DFT results

Crystal	Space group	Case	expt.	Theory	Result
H6PtSr2	Cmce	-	-	hybrid DFT (HSE06)	computed smallest direct gap 2.11 eV
Sc2Ni3Ga5	Cmc21	-	-	DFT (r2SCAN)	crystal density 6.85 g/cm3; ΔE vs. competing phases 50 meV/atom; atomisation energy per atom 4.20 eV per atom; density of states at the Fermi energy 0.40 per eV per atom
BaIn2Pt	Cmcm	(010) surface plane	-	DFT (r2SCAN)	E_surf 0.61 J m⁻²
Al3Fe3Mn2	Immm	-	-	DFT (r2SCAN)	cell volume per atom 13.1 Å3/atom
AlLa3O6	Cmc21	-	-	G0W0@r2SCAN	computed E_g,dir − E_g (G0W0, no excitonic effects) 0.15 eV
Pt5SbSi	P4/mmm	-	-	DFT (r2SCAN)	formation energy from the elements -0.44 eV per atom
Pt8Ti	I4/mmm	(411) surface plane	-	DFT (r2SCAN)	electron work function 5.29 eV
Zr2Co5AlB2	P4/mbm	double counting: fixed, bands: r2scan, kelvin: 600	-	r2SCAN+DMFT at 600 K with a fixed double counting, paramagnetic	gap in the paramagnetic DMFT spectral function 0.0 eV; mass renormalisation factor within DMFT 1.30; DMFT-calculated electronic heat capacity coefficient per f.u. 15.8 mJ/(mol K²); DMFT local moment m_loc on long timescales 0.14 μB; DMFT instantaneous local magnetic moment 1.397 μB
Th	Fm-3m	no spin	Th (Fm-3m): band gap = 0 eV (a metal, no gap)	DFT (r2SCAN)	computed bandgap energy 0.00 eV
BBeFe	Cmcm	(010) surface plane	-	DFT (r2SCAN)	E_surf 2.20 J m⁻²
LiMnNiO4	Imma	-	-	r2SCAN+U	maximum local magnetic moment 2.64 μB; μ_0M 0.70 T; energy gain of the FM state over the most stable alternative spin configuration 4.5 meV per magnetic atom
AsAu3Se4	Pmn21	-	-	DFT (r2SCAN)	crystal density 8.07 g/cm3; ΔE vs. competing phases 177 meV/atom; atomisation energy per atom 2.85 eV per atom; density of states at the Fermi energy 0.22 per eV per atom
Co2ZnZr2	Immm	-	-	DFT (r2SCAN)	net spin moment 0.00 Bohr magnetons per atom
InMg2N4Sb	Pmn21	-	-	DFT (r2SCAN)	bulk modulus 131 GPa
Ag2Al2Dy	P4/nmm	-	-	DFT (r2SCAN)	crystal density 7.29 g/cm3; ΔE vs. competing phases 44 meV/atom; density of states at the Fermi energy 0.45 per eV per atom
mullite-type Bi2Ga4O9	-	-	volume = 13.00 Å³/atom (diffraction)	DFT (r2SCAN)	cell volume per atom 13.0 Å3/atom
Ni3(PO4)2·8H2O	C2/m	-	-	r2SCAN+U+rVV10	net spin moment 0.00 Bohr magnetons per atom
Mg2O6SbSc	R3	-	-	G0W0@r2SCAN (with r2SCAN's spin-orbit coupling added)	computed G0W0+SOC direct band gap 6.60 eV; computed minimum direct gap minus fundamental gap from G0W0 with spin-orbit coupling 0.08 eV
BeMgSe2	I-42d	-	-	DFT (r2SCAN)	G 30 GPa; elastic modulus (E) 78 GPa
Br4P2	P-1	(001) surface plane	-	r2SCAN+D4	E_surf 0.09 J m⁻²
rock salt CTi	Fm-3m	element: C	-	DFT (r2SCAN)	average screening contribution to the C 1s shift -1.39 eV
BaV4O9	P2/c	double counting: fixed, bands: pbesol, kelvin: 600	-	PBEsol+DMFT at 600 K with a fixed double counting, paramagnetic	gap in the paramagnetic DMFT spectral function 0.0 eV; max. long-lived local moment m_z (DMFT, PM phase) 0.99 μB; largest equal-time local moment along one axis in DMFT 1.68 μB
O5SrV2	Pmmn	u: 8.9, double counting: following, bands: r2scan, kelvin: 600	-	r2SCAN+DMFT at 600 K with U = 8.9 eV	magnetic-ion share of the DMFT DOS at the gap edge where that share is smaller (0 if gapless or if a wide band sets the gap) 83 %
MnO7Si2Sr2	P-421m	-	-	DFT (r2SCAN)	G 38 GPa; elastic modulus (E) 101 GPa